{"formula": "ZnCd2S2Se", "sg": "No. 156", "xc": "DFT (PBE)", "cell volume per atom [Å³ per atom]": 25.3}
{"formula": "LiLaV2O7", "sg": "I-4m2", "case": "+3% uniaxial strain along [110], other dimensions held", "xc": "PET-OMat-S (machine-learned potential)", "E_strain [meV per atom]": 7.594, "uniaxial tensile stress (negative in compression) [GPa]": 6.369}
{"formula": "Ta2Si3C2Ge3", "sg": "No. 160", "xc": "DFT (PBE)", "cell volume per atom [Å³ per atom]": 16.1}
{"formula": "Mg2TlGaI8", "sg": "No. 65", "xc": "DFT (PBEsol)", "D_calc [g/cm^3]": 5.049, "mean distance to the closest neighbouring atom [Å]": 2.899, "lattice constant a [Å]": 9.687, "b lattice parameter [Å]": 10.03, "unit-cell edge length c [Å]": 9.062, "average of the 6 shortest interatomic distances from the Ga site [Å]": 2.854}
{"formula": "4H-SiC", "case": "uniaxially strained by +0.8% along [1-100]", "xc": "DFT (PBEsol)", "remark": "without LO-TO splitting", "highest-frequency Γ mode without LO–TO splitting [cm^-1]": 905, "observed": "unstrained SiC (3-layer polytype, F-43m): highest zone-centre phonon = 795 cm⁻¹ (Raman)"}
{"formula": "MoSSe", "sg": "P-3m1", "case": "P-3m1 order with 25% unlike pairs", "xc": "PBE+D3(BJ)", "cell volume per atom [Å³ per atom]": 18.5}
{"formula": "ordered Sn0.125Si0.875C", "sg": "No. 160", "xc": "PET-OMAD-S (machine-learned potential)", "ΔE_f [eV atom⁻¹]": -0.07}
{"formula": "WRuO4", "sg": "No. 65", "xc": "r2SCAN meta-GGA", "cell volume per atom [Å³ per atom]": 10.9}
{"formula": "In2GaAlO6", "sg": "No. 187", "case": "-2.25% biaxial strain parallel to (0001), zero out-of-plane strain", "xc": "WC", "calculated smallest direct gap [eV]": 2.492}
{"formula": "MgZnO2", "sg": "Cm", "case": "+1.5% biaxial strain in the (001) plane", "xc": "PBE+D3(BJ)", "reciprocal of the direction-averaged inverse hole effective mass [m₀]": 0.834}
{"formula": "MgZn2O3", "sg": "No. 44", "case": "+2.4% [001] uniaxial strain, lateral dimensions fixed", "xc": "HSE06@PBE", "calculated E_gap [eV]": 3.16, "observed": "MgZn2O3 (alloy, P63mc): band gap = 3.99 eV (film, optical transmission)"}
{"formula": "BiInO2Te", "sg": "No. 107", "xc": "DFT-LDA", "cell volume per atom [Å³ per atom]": 18.2}
{"formula": "ordered Zn0.25Cd0.75Te", "sg": "No. 215", "xc": "HSE03", "calculated smallest direct gap [eV]": 1.716}
{"formula": "Se2MoO9", "sg": "No. 65", "case": "3 GPa", "xc": "DFT (PBEsol)", "cell volume per atom [Å³ per atom]": 12.8}
{"formula": "FePt2", "sg": "No. 139", "xc": "DFT (PBE)", "N(E) within ~0.2 eV of E_F [states/eV per atom]": 0.665, "⟨v_F⟩ [10⁵ m/s]": 5.473, "spin polarisation of the electronic states near the Fermi level [%]": -30.81, "largest local magnetic moment (spin contribution) [μB]": 2.982}
{"formula": "Ba2SrTi3O9", "sg": "No. 25", "xc": "rigid-ion Morse (force field)", "remark": "doubtful", "cell volume per atom [Å³ per atom]": 12.6}
{"formula": "Bi3AsSe3Te3", "case": "sheet", "xc": "DFT (PBE)", "remark": "doubtful", "ionisation energy [eV]": 5.40}
{"formula": "HfTi3O8", "sg": "Cmmm", "case": "+1% uniaxial strain along [100]", "xc": "DFT (PBE)", "reciprocal of the direction-averaged inverse hole effective mass [m₀]": 3.111, "E_strain [meV per atom]": 1.132, "uniaxial tensile stress (negative in compression) [GPa]": 3.529}
{"formula": "TaN", "sg": "No. 194", "xc": "r2SCAN meta-GGA", "lattice constant a [Å]": 2.907, "unit-cell edge length c [Å]": 5.901, "D_calc [g/cm^3]": 14.99, "mean distance to the closest neighbouring atom [Å]": 2.235, "observed": "a = 3.048, c = 4.918 Å (diffraction); TaN (phase not stated): density = 14 g/cm³"}
{"formula": "TaWS4", "sg": "Cm", "xc": "PBE+D3(BJ)", "average of the 6 shortest interatomic distances from the Ta site [Å]": 2.450}
{"formula": "ZrPtS2Se2", "case": "2D form, under an in-plane biaxial strain of -0.75%", "xc": "r2SCAN meta-GGA", "remark": "without LO-TO splitting", "highest-frequency Γ mode without LO–TO splitting [cm^-1]": 375}
{"formula": "SnSrHf2O6", "sg": "No. 38", "xc": "r2SCAN meta-GGA", "ΔE_f [eV atom⁻¹]": -3.23}
{"formula": "AlF3", "sg": "No. 221", "case": "biaxial ε_∥ = -3%, (001) plane", "xc": "r2SCAN meta-GGA", "E_strain [meV per atom]": 27.83, "average of the two in-plane principal stresses (tension taken as positive) [GPa]": -12.98}
{"formula": "Fe3Se4", "sg": "No. 12", "case": "spin-paired calculation", "xc": "DFT (PBE)", "remark": "doubtful: it includes the strain energy of another functional's geometry", "energy relative to the ferromagnetically initialized state [meV per Fe atom]": 41.25}